Calculated properties

1. Ni (Fm-3m): GGA-PBEsol cell volume per atom 10 Å³ per atom; vs experimental value: volume = 10.94 Å³/atom (diffraction)
2. monoclinic Ge3Hf3N8 (Pm): PET-OMat-S+D3(BJ) (machine-learned potential) cell volume per atom 14 Å³ per atom
3. tetragonal FeNi (P4/nmm), relaxed from P4/nmm: EAM (force field) (remark: doubtful: it relaxed to a cell whose proportions differ from the given one's by over 8%) cell volume per atom 11 Å³ per atom; vs experimental value: FeNi (P4/mmm): volume = 11.49 Å³/atom (diffraction)
4. Cd2SeTe (P-4m2): GGA-PBEsol cell volume per atom 31 Å³ per atom
5. orthorhombic PbBaPI (Pmm2): PBE+D3(BJ) cell volume per atom 46 Å³ per atom
6. trigonal Ga3InSc2N6 (P31m): GGA-PBEsol cell volume per atom 13 Å³ per atom
7. goethite (HFeO2) (Pnma), +0.5% strain applied along the [100] axis: MACE-MPA-0 (machine-learned potential) cell volume per atom 9 Å³ per atom; vs experimental value: unstrained HFeO2 (Pnma): volume = 8.63 Å³/atom (273 K, diffraction)
8. RuFe2Ni (P4/mmm), at 10 GPa: GGA-PBE cell volume per atom 12 Å³ per atom
9. tetragonal Cu2CoSnSe4 (copper cobalt tin selenide) (I-42m), ε_biax = -1.2% in the (110) plane: GGA-PBEsol cell volume per atom 22 Å³ per atom; vs experimental value: unstrained Cu2CoSnSe4 (I-42m): volume = 22.72 Å³/atom (diffraction)
10. monoclinic ordered Ge2.5Si0.5N4 (Pm), ε_biax = -1% in the (100) plane: GGA-PBEsol cell volume per atom 12 Å³ per atom
11. Ta3W2C5 (I4/mmm), at 2 GPa: GGA-PBE cell volume per atom 11 Å³ per atom
12. ZrVN2 (R-3m), at 6 GPa: GGA-PBEsol cell volume per atom 10 Å³ per atom
13. Se (P3121): PBE+D3(BJ) cell volume per atom 24 Å³ per atom; vs experimental value: volume = 27.10 Å³/atom (diffraction)
14. rhombohedral CuAl (R-3m): DFT-LDA cell volume per atom 13 Å³ per atom; vs experimental value: CuAl (C2/m): volume = 14.03 Å³/atom (diffraction)
15. hexagonal Mo2WNbSe8 (P-6m2), -1.5% strain applied along the [1-100] axis: rev-vdW-DF2 cell volume per atom 21 Å³ per atom
16. tetragonal PbSi3 (P-4m2): PET-OMAD-S (machine-learned potential) cell volume per atom 24 Å³ per atom
17. hexagonal Ga5AlN6 (P-6m2): PBE+D3(BJ) cell volume per atom 15 Å³ per atom
18. tetragonal BiFe2KAs (I4mm), ε_biax = +2.25% in the (100) plane: WC cell volume per atom 21 Å³ per atom
19. TmCrC2 (Pnma): GGA-PBE cell volume per atom 11 Å³ per atom
20. orthorhombic ScHO2 (Cmc2_1): rev-vdW-DF2 cell volume per atom 11 Å³ per atom
21. monoclinic Ga4N2PAs (Pm): GGA-PBEsol cell volume per atom 16 Å³ per atom
22. In2NBr (P-6m2): DFT-LDA cell volume per atom 25 Å³ per atom
23. Hf3ZrS8 (C2/m): DFT-LDA cell volume per atom 21 Å³ per atom
24. trigonal InAg3 (P-3m1): PET-OMat-S (machine-learned potential) cell volume per atom 19 Å³ per atom; vs experimental value: InAg3 (Pm-3m): volume = 17.79 Å³/atom (diffraction)
25. CsCdF2I (Pmmm): GGA-PBE cell volume per atom 28 Å³ per atom
26. rock-salt lead monotelluride (Fm-3m), pressure: 3 GPa: SevenNet-l3i5 (machine-learned potential) cell volume per atom 33 Å³ per atom; vs experimental value: PbTe (Fm-3m) at ambient pressure: volume = 33.90 Å³/atom (diffraction)
27. monoclinic V3Ta2CN4 (Cm): PET-MAD-S 1.6 (machine-learned potential) cell volume per atom 10 Å³ per atom
28. monoclinic NiCo2MnB2 (Cm): GGA-PBEsol cell volume per atom 9 Å³ per atom
29. rock-salt lead monoselenide (Fm-3m), ε_biax = -1.6% in the (001) plane: GFN1-xTB (tight binding) cell volume per atom 25 Å³ per atom; vs experimental value: unstrained PbSe (Fm-3m): volume = 28.71 Å³/atom (diffraction)
30. tetragonal Ni4CoSi10 (I4/mmm), ε_biax = +1% in the (001) plane: MACE-MPA-0 (machine-learned potential) cell volume per atom 13 Å³ per atom
31. orthorhombic Al5Cu (Pmmn), pressure: 1.5 GPa: GGA-PBEsol cell volume per atom 15 Å³ per atom
32. monoclinic NbYMg2O6 (Cc): GGA-PBE cell volume per atom 13 Å³ per atom